DFT-r2SCAN predicts that Rb₂AgAlI₆ (Fm3̄m) has a crystallographic density Dx of 4.559 g/cm³, a mean nearest-neighbour distance of 3.067 Å, a unit-cell edge length a of 11.59 Å and an I-site bond distance averaged over the first neighbor shell of 2.781 Å.
DFT (LDA) predicts that L10 iron platinum (P4/mmm) has a density of electronic states g(E) within roughly 0.2 eV on either side of the Fermi level of 0.658 states/eV per atom, a mean Fermi velocity ⟨vF⟩ of 4.915 10⁵ m/s, a spin polarisation of the electronic states near the Fermi level of -29.57 % and a maximum atom-resolved spin moment of 2.806 μB. In experiments on it, the ordered moment is 2.8 μB (for Fe, by neutron diffraction, on a bulk sample).
DFT-r2SCAN predicts that InAlAsSb (Pmm2) (remark: without LO-TO splitting) has a highest phonon wavenumber at q = 0 (without LO–TO splitting) of 340 cm^-1.
DFT-HSE06 predicts that La₃In₂Ge (P3̄m1) (remark: without LO-TO splitting) has a highest phonon wavenumber at q = 0 (without LO–TO splitting) of 143 cm^-1.
DFT-HSE06 predicts that Mn₂AlIn₃ (Fmmm) has a polycrystalline Poisson's ratio ν (Hill average) of 0.224, a polycrystalline P-wave velocity of 3.847 km s⁻¹, a polycrystalline transverse sound velocity of 2.295 km s⁻¹ and a Debye temperature from elastic constants of 267.4 K.
optB88-vdW predicts that ScNbS₄ (P2/c) (remark: doubtful: it includes the strain energy of another functional's geometry) has an E_form of -1.40 eV per atom.
DFT-r2SCAN gives Al₄N₂PSb (Pm) (uniaxial strain ε = +1.5% along [001]) a density of electronic states g(E) within roughly 0.2 eV on either side of the Fermi level of 0.108 states/eV per atom, an E_strain of 1.458 meV per atom and an axial stress under uniaxial loading (tensile positive) of 1.938 GPa.
v2-sregTM predicts that ScCu₂GaO₄ (P3̄m1) (remark: doubtful) has a hole effective mass mh* harmonically averaged over directions of 2.175 m₀.
PET-OMAD-S (machine-learned potential) gives HfLuB₄ (Pmmm) a bulk modulus B0 of 242 GPa.
HSE06+D3(BJ) predicts that ZrTiTe₄ (C2/m) has a calculated band gap of 0.00 eV.
MACE-MPA-0 (machine-learned potential) gives Co₆SiGe₂ (P6̄2m) a bulk modulus B0 of 205 GPa.
DFT-PBEsol gives MgCd₃Zn₃Te₇ (R3m) (remark: without LO-TO splitting) a highest phonon wavenumber at q = 0 (without LO–TO splitting) of 278 cm^-1.